Calculated properties

Crystal	Symmetry	Case	Functional	Theoretical E_g (direct) [eV]	observed
ordered Li0.5K0.5F	P4/mmm, No. 123	-	DFT-PBE	5.584	-
GaB3N2As2	Pmm2, No. 25	-	HSEsol	1.882	-
ordered AlP0.25As0.75	Amm2, No. 38	-	DFT-HSE06	2.154	-
orthorhombic tridymite (silica)	C222_1, No. 20	+1.6% uniaxial deformation along [100], cell otherwise fixed	DFT-HSE06	7.306	unstrained SiO2 (P42/mnm): optical gap = 8.75 eV (single crystal, 290 K, optical absorption threshold)